Q: What does DFT-PBEsol give for InCuAg (P-6m2, hexagonal) (at a pressure of 9 GPa)?
A: The volume is 16 Å³ per atom.

Q: What does DFT-PBEsol give for BaRhF6 (R-3m)?
A: The volume is 14 Å³ per atom.

Task: estimate the PET-OMat-S (machine-learned potential) result for Ni2GeSi (Pmc21).
Answer: volume 13 Å³ per atom

Task: estimate the rev-vdW-DF2 result for germanium tetrafluoride (GeF₄) (I-43m, cubic) (at a pressure of 2 GPa) (remark: doubtful: two programs disagree under rev-vdW-DF2).
Answer: volume 14 Å³ per atom
Experimentally, GeF4 (I-43m) at ambient pressure has a volume of 16.50 Å³/atom (diffraction).